DFT results

SmGaO3 (space group Pnma) was studied in PBE (remark: 4f moments left out), where its net magnetic moment equals 0.00 μB per atom. Within r²SCAN+rVV10, monoclinic K2MgZrS4 (space group P2/m) is found to have an energy to give off solid S of 2.40 eV per S atom and a mass that the first step gives off as S of 10.0 %. trigonal WBPS2 (space group P-3m1) was studied in r²SCAN+rVV10, where its density equals 6.11 g/cm³ and its cohesive energy equals 5.44 eV/atom. cubic ReSeS (space group F-43m) was studied in r²SCAN+rVV10, where its formation energy equals -0.57 eV per atom. Within PBE, cubic CuCr2O4 is found to have a largest atomic moment of 2.26 μB, a magnetisation of 0.32 T, a size of the spin polarisation at Fermi level of 80 % and a lead of parallel spins over the best other order of -11 meV per magnetic atom. Experimentally, CuCr2O4 (Fddd) has an ordered moment of 2.61 μB (for Cr, 2 K, neutron powder diffraction). Experimentally, CuCr2O4 (spinel) has a saturation moment per atom of 0.103 μB (4.2 K, at 10 kOe). Within r²SCAN, hexagonal Ce3TiSb5 (space group P6_3/mcm) (remark: the magnetic order is undecided) is found to have a net magnetic moment of 0.34 μB per atom. rhombohedral Cu2Cr3SbS8 (space group R-3m) was studied in r²SCAN, where its formation energy equals -0.77 eV per atom. Within r²SCAN+rVV10, orthorhombic PbSO4 (space group Cmcm) is found to have a net magnetic moment of 0.00 μB per atom. Within r²SCAN, cubic Co7Zn (space group Im-3m) is found to have a largest atomic moment of 2.09 μB, a magnetisation of 1.67 T, a size of the spin polarisation at Fermi level of 54 % and a lead of parallel spins over the best other order of 161 meV per magnetic atom. orthorhombic CsB2F7 (space group Fdd2) was studied in PBE, where its volume equals 21.9 Å³ per atom. Within r²SCAN, monoclinic B5C2 (space group C2/m) is found to have a volume of 6.9 Å³ per atom. orthorhombic PaUO5 (space group Pmma) (metal: Li, role: anode) was studied in r²SCAN, where its mean voltage with Li down to 0.05 V equals 0.40 V, its capacity for Li down to 0.05 V equals 488 mAh/g and its change of volume with Li down to 0.05 V equals 45 %. Within HSE06, KCuTe (space group P63/mmc) is found to have a theoretical least direct gap of 1.60 eV. Within r²SCAN, tetragonal Tb3MgRu2 (space group P4/mmm) is found to have a density of 8.61 g/cm³, an energy above competing phases of -11 meV/atom and a states at Fermi level of 0.57 per eV per atom. tetragonal VBeAl2 (space group P4/nmm) was studied in PBE, where its volume equals 13.2 Å³ per atom. monoclinic Cr2VO3(OH)3 (space group Cm) was studied in r²SCAN+U+rVV10, where its volume equals 8.8 Å³ per atom.